formula  symmetry  case  theory  result  experiment
trigonal Mn2CoO3  P-3m1, trigonal  -  SevenNet-0 (machine-learned potential)  G_H 44.96 GPa; E_Hill 120.2 GPa; second-order elastic constant C11 199.5 GPa; second-order elastic constant C12 107.5 GPa; second-order elastic constant C13 80.82 GPa; second-order elastic constant C33 176.8 GPa  -
CdAg  Pm-3m  on the lattice of MgAg  vdW-DF-C09  compression modulus 115 GPa  -
alpha-quartz-type gallium(III) arsenate  P3121, trigonal  (10-10) in-plane biaxial strain of +1.6%  GGA-PBEsol  c lattice constant 11.68 Å; crystal density 4.090 g/cm^3; mean nearest-neighbour distance 1.730 Å; shortest O–neighbor distance in the first coordination shell 1.706 Å; d_max from O to its first coordination shell 1.845 Å; ε_⊥ (normal to the (10-10) plane) -1.232 %  unstrained GaAsO4 (P3121): a = 4.997, c = 11.386 Å (experimental value quoted from Cambon et al.); unstrained GaAsO4 (hexagonal, P3121): density = 4.2 g/cm³ (calculated from X-ray cell)
Pb9TiO11  P4  -1.5% biaxial strain in the (001) plane  mBJ  calculated E_g (direct) 2.627 eV  -
tetragonal FeCo2Ni  P4/mmm, tetragonal  -  GGA-PBEsol  density of states within about 0.2 eV of the Fermi energy 0.929 states/eV per atom; average v_F 3.259 10⁵ m/s; spin polarisation of the electronic states near the Fermi level -56.32 %; largest single-site spin moment (m_max) 2.602 Bohr magnetons; polarization-averaged intraband plasma energy 6.231 eV; in-plane Drude plasma frequency 6.177 eV  -
orthorhombic ordered Ta0.5Nb0.5P  Imm2, orthorhombic  -  PET-OMAD-S (machine-learned potential)  G_H 106.2 GPa; E_Hill 267.8 GPa; Poisson's ratio (Hill) 0.261; v_L (polycrystal) 6.038 km s⁻¹; transverse wave speed c_T in a polycrystalline solid 3.435 km s⁻¹; elastic-constant Debye temperature T_D 456.1 K  -
rhombohedral ZrWTi2C4  R-3m, rhombohedral  (0001) in-plane biaxial strain of +3%  MACE-MPA-0 (machine-learned potential)  strain energy per atom 27.49 meV per atom; average in-plane stress (tensile positive) 12.92 GPa  -
tetragonal ordered SrHf0.5Ti0.5O3  I4/m, tetragonal  -  GGA-PBEsol  cell length a 5.600 Å; c lattice constant 8.042 Å; crystal density 6.551 g/cm^3; mean nearest-neighbour distance 2.098 Å  -